Computed values

- Al2Cu (space group I4/mmm), at 6 GPa: DFT (PBEsol) (remark: without LO-TO splitting) top optical phonon 308 cm⁻¹
- MoO3, ultrathin sheet, ε_biax = +1.6% in plane: DFT (PBE) mean distance to the nearest neighbour 1.769 Å, height between the outermost atoms 6.258 Å, shortest distance from Mo to its first shell of neighbours 1.680 Å, longest distance from Mo to its first shell of neighbours 2.259 Å
- tetragonal CaFCl (space group P4/nmm), +1.5% biaxial strain parallel to (001), zero out-of-plane strain: DFT-LDA lowest optical phonon at the zone centre (negative if imaginary) 140.8 cm⁻¹, mean electronic relative permittivity 3.214, long-wavelength refractive index (mean over directions) 1.793, birefringence (extraordinary less ordinary index) -0.033 [lab value: unstrained CaFCl (rorisite, P4/nmm): refractive index 1.635 (at 589 nm, along c)]
- tetragonal Sr2ZrRuO6 (space group P4/mmm): MACE-MPA-0 (machine-learned potential) (remark: without LO-TO splitting) top optical phonon 713 cm⁻¹
- trigonal GaAlSb2 (space group P3m1): DFT (PBEsol) (remark: doubtful: the gap is so narrow that the bands may be inverted) mean electron mass 0.04 electron masses
- orthorhombic Pb3TiZr2O9 (space group Cmmm), at a pressure of 12 GPa: r²SCAN+rVV10 mean electron mass 0.85 electron masses
- CdFeO2 (space group P4/mmm): DFT (PBEsol) volume 11.4 Å³ per atom
- tetragonal Ca2AlTaO6 (space group P4/mmm): rev-vdW-DF2 hole mass (harmonic mean over directions) 1.237 m_e
- cubic Zr3CrN4 (space group Pm-3m), with the lattice vectors of HfZr3N4: DFT (PBEsol) density of states within about 0.2 eV of the Fermi level 0.344 states/eV per atom, spin polarisation near the Fermi level 9.21 %, largest spin moment on one atom 3.009 μB
- trigonal GaAlBi2 (space group P3m1): DFT (PBEsol) volume 31.8 Å³ per atom
- cubic PtTe (space group Fm-3m): PBE+D3(BJ) calculated band gap 0.00 eV [lab value: PtTe (R-3m): band gap 0 eV (a metal, no gap)]
- orthorhombic PbCdS2 (space group Pmn21), with the lattice vectors of PbCdSe2: rev-vdW-DF2 mean distance to the nearest neighbour 2.599 Å, mean distance from the S site to its 3 nearest neighbours 2.684 Å
- rhombohedral SnSiGe2 (space group R3m), +1.6% (0001) biaxial strain: DFT (PBE) strain normal to the (0001) plane -0.615 %
- ZrWHfC3 (space group P3m1), on the lattice of ZrWTaC3: r2SCAN meta-GGA density of states within about 0.2 eV of the Fermi level 0.224 states/eV per atom
- Ti3In2Ga3 (space group P-6m2): DFT (PBE) energy of formation -0.20 eV per atom
- Sr2MnPtO6 (space group P4/mmm): HSEsol calculated band gap 0.00 eV
- PtMoTe4, sheet: BLYP (remark: doubtful) work function 4.08 eV
- zinc-blende AlP (space group F-43m): WC (remark: doubtful: it includes the strain energy of another functional's geometry) energy relative to the wurtzite structure -3.48 meV/atom
- orthorhombic In2NAs (space group Pmn21): MACE-MPA-0 (machine-learned potential) volume 21.7 Å³ per atom
- 4H-SiC: PBE+D3(BJ) volume 10.3 Å³ per atom [lab value: SiC (R3m): volume 10.35 Å³/atom (diffraction)]
- rhombohedral K3Cu3As2 (space group R-3m), +1.5% (0001) biaxial strain: HSEsol calculated band gap 2.07 eV
- cubic Cu2S (space group Pn-3m), -3% (001) biaxial strain: DFT-LDA energy relative to the unstrained cell -0.050 meV/atom, mean in-plane stress, positive in tension -0.002 GPa
- trigonal HfSSe (space group P3m1), +0.5% (0001) biaxial strain: PBE0@PBE calculated smallest direct gap 3.234 eV
- tetragonal NbSi2C3 (space group I-4m2), -3% [001] uniaxial strain, lateral dimensions fixed: PET-OMat-S (machine-learned potential) energy relative to the unstrained cell 10.88 meV/atom, uniaxial stress, positive in tension -10.07 GPa
- orthorhombic Ge2ZrSiO6 (space group Amm2): r2SCAN meta-GGA lattice constant a 7.052 Å, lattice constant b 5.688 Å, lattice constant c 6.353 Å, density 4.700 g/cm³, mean distance to the nearest neighbour 1.808 Å
- rhombohedral InBSb2 (space group R3m): PET-OMat-S (machine-learned potential) lowest optical phonon at the zone centre (negative if imaginary) 35.72 cm⁻¹
- tetragonal BaSrBi (space group I4/mmm), +2% (001) biaxial strain: DFT (PBEsol) energy relative to the unstrained cell 3.081 meV/atom, mean in-plane stress, positive in tension 0.598 GPa
- Pt4Zn3Ga3 (space group P2/m), +0.8% biaxial strain in the (001) plane: DFT (PBE) volume 16.8 Å³ per atom
- HfVTe4, ultrathin sheet: HSE06 hybrid DFT calculated band gap 0.00 eV
- tetragonal Ba2HfTe4 (space group I4/mmm): PET-OMat-S (machine-learned potential) shear modulus (Hill average) 15.36 GPa, Young's modulus (Hill average) 40.34 GPa, elastic constant C11 70.37 GPa, elastic constant C12 14.74 GPa, elastic constant C13 21.75 GPa, elastic constant C33 66.88 GPa
- tetragonal Ca2BiTaO6 (space group I4/m): DFT (PBE) mean electron mass 0.66 electron masses
- LT-TiPtGe, +1.6% uniaxial strain parallel to [001]: DFT (PBEsol) lowest optical phonon at the zone centre (negative if imaginary) 195.9 cm⁻¹